Computed values

rhombohedral KNaCa₂Br₆ (R3) / LDA / average volume per atom 31 Å3/atom
tetragonal Y₃Au₂Ge (P4/mmm) / PET-MAD-S 1.6 (machine-learned potential) / average volume per atom 23 Å3/atom
tetragonal K₂CdZrO₄ (I4̄) / vdW-DF3-opt2 / average volume per atom 18 Å3/atom
tetragonal Ba₂AuTlO₄ (P4/mmm) / PBEsol / average volume per atom 19 Å3/atom
cubic BaSrSn (F4̄3m) / r²SCAN / average volume per atom 46 Å3/atom
triclinic N (P1̄), P = 2 GPa / rVV10 (remark: doubtful: the cell isn't fully relaxed) / average volume per atom 15 Å3/atom
monoclinic TaS (Cm) / r2SCAN+rVV10 / average volume per atom 16 Å3/atom
tetragonal PdO (P4₂/mmc) / PBEsol / average volume per atom 12 Å3/atom; vs experiment: volume = 12.23 Å³/atom (diffraction)
HfV3P2 (I4mm), +0.75% biaxial strain in the (110) plane / PBEsol / average volume per atom 14 Å3/atom
hexagonal ScS (P6₃/mmc) / SCAN / average volume per atom 18 Å3/atom; vs experiment: ScS (Fm-3m): volume = 17.23 Å³/atom (diffraction)
rhombohedral BaB₂SnO₆ (R3̄) / r²SCAN / average volume per atom 13 Å3/atom
Heusler NbCo₂Sn / MACE-MPA-0 (machine-learned potential) / average volume per atom 14 Å3/atom; vs experiment: volume = 14.56 Å³/atom (diffraction)